Calculated properties

crystal, symmetry, method, result, measured
Mn2 O8 P2 Zn1, "C2/c, monoclinic", r²SCAN+U, energy above hull 42 meV/atom; density 4.02 g/cm³, -
Ge1 Mg2, "P-62m, hexagonal", r²SCAN, resistivity times mean free path along worst axis 61.0 ×10⁻¹⁶ Ω m², -
Al1 Ge1 P1, "P3m1, trigonal", GW (G₀W₀@r²SCAN), calculated least direct gap 1.94 eV; quasiparticle weight at valence top 0.78; quasiparticle weight at conduction bottom 0.79; calculated band gap with spin-orbit coupling 1.42 eV; calculated least direct gap with spin-orbit coupling 1.86 eV, -
Cu2 Mg1 O4, "Fd-3m, cubic", r²SCAN, mean electron effective mass 0.70 m_e, -
Co2 Ni1 Te4, "C2/m, monoclinic", HSE06, sizes of the largest moments within atomic spheres (Co) 1.13 μB; sizes of the largest moments within atomic spheres (Ni) 1.05 μB, -
As1 K1 Li1 Rb1, "R3m, rhombohedral", r²SCAN+rVV10 shifted to the HSE06 gap, calculated onset above band gap 0.04 eV; onset of direct absorption at 10 per μm 2.18 eV; direct absorption at 589 nm 9.1 per μm; efficiency of an ideal solar cell 0.5 μm thick by direct absorption 24.4 %, -
Am1 O9 Sb3, "Cmcm, orthorhombic", r²SCAN, other spins edge below the valence band top 0.97 eV; other spins edge above the conduction band bottom 0.80 eV, -
CoNiPd2, P4/mmm, r²SCAN, absorption of a small sphere in water (400 to 700 nm) 15 μm²/μm³; absorption of a small sphere in water (700 to 1350 nm) 4.0 μm²/μm³, -
Fe4O2(O3)(AsO4)3(O2)2, Cmm2, HSE06, calculated band gap 2.8 eV, -
O8 Sn3 Ti1, "Immm, orthorhombic", r²SCAN, "electrons per atom (filled shells, Ti 3d) 1.9; band centre from the valence band top (filled shells, Ti 3d) -3.31 eV; electrons per atom (filled shells, Sn 5s) 0.6; band centre from the valence band top (filled shells, Sn 5s) -6.69 eV; electrons per atom (filled shells, Sn 5p) 0.9; band centre from the valence band top (filled shells, Sn 5p) -4.07 eV", -
In2 S8 Zn5, "I-4m2, tetragonal", r²SCAN, calculated band gap 2.0 eV, "In2 S8 Zn5 (P3m1): band gap 2.88 eV (powder, diffuse reflectance)"
Ag1 Mg1 Rb1 S2, "Cmme, orthorhombic", r²SCAN+rVV10, volume 25 Å³/atom, -
La2 N4 Sr1 Th1, "Fmm2, orthorhombic", r²SCAN, "electrons per atom (filled shells, Th 5f) 0.6; band centre from the valence band top (filled shells, Th 5f) -1.20 eV; electrons per atom (filled shells, N 2p) 4.1; band centre from the valence band top (filled shells, N 2p) -1.38 eV", -
Cd2 O1 S1, "I-42d, tetragonal", r²SCAN shifted to the HSE06 gap, refractive index at long wavelengths 2.34; electronic permittivity 5.45; refractive index at 589 nm 2.43; birefringence at long wavelengths 0.001; birefringence at 589 nm 0.092; onset of direct absorption at 1 per μm 1.38 eV, -
B1 Ba1 Cu1 S3, "C2/m, monoclinic", r²SCAN, calculated least direct gap 1.36 eV, -
In1 Pd1 Zn11, "C2/m, monoclinic", r²SCAN, mean Bader charge (Pd) -0.71 e; mean Bader charge (Zn) 0.03 e; mean Bader charge (In) 0.33 e, -
Ag1 Cu1 Ga1 In1 Te4, "I-4, tetragonal", r²SCAN+rVV10, "electrons per atom (filled shells, Ag 4d) 9.9; band centre from the valence band top (filled shells, Ag 4d) -4.14 eV; electrons per atom (filled shells, Cu 3d) 9.8; band centre from the valence band top (filled shells, Cu 3d) -2.20 eV; electrons per atom (filled shells, In 5s) 1.2; band centre from the valence band top (filled shells, In 5s) -6.36 eV", -
La2 O4 Sr1, "Pnma, orthorhombic", r²SCAN, shear modulus 43.4 GPa; Young's modulus 111 GPa; Poisson ratio 0.28; density 6.11 g/cm³; hydrostatic bulk modulus 77.7 GPa; universal anisotropy index 0.50, -
C11H17CoNO7S2, "C2/c, monoclinic", r²SCAN+rVV10, mean Bader basin volume (N) 11.4 Å³; mean Bader basin volume (H) 5.6 Å³; mean Bader basin volume (Co) 9.2 Å³; mean Bader basin volume (C) 9.9 Å³; mean Bader basin volume (O) 16.4 Å³; mean Bader basin volume (S) 14.2 Å³, -
CaIrAl2, Cmcm, r²SCAN, nearest neighbours (Ir–Al) 2.52 Å; nearest neighbours (Ca–Ir) 2.91 Å, -
TaMn2Fe5, I4/mmm, r²SCAN, field gradient Vzz (Ta) -10.4 ×10²¹ V/m²; field gradient's asymmetry (Ta) 0.00; quadrupole coupling size (Ta) 800 MHz; highest NQR line (Ta) 171 MHz; field gradient Vzz (Mn) -1.81 ×10²¹ V/m²; field gradient's asymmetry (Mn) 0.00, -
Fe1 Gd2 O6 Zn1, "R-3, rhombohedral", HSE06, calculated band gap 0.0 eV, -
Ca3 Ga4 Ge4, "C2/m, monoclinic", r²SCAN, formation energy -0.4 eV/atom, -
Dy2 O7 Si2, "P-1, triclinic", r²SCAN shifted to the HSE06 gap, refractive index at 589 nm (at 34° from c) 1.78; refractive index at 589 nm (at 18° from b) 1.79; refractive index at 589 nm (at 38° from a) 1.81, -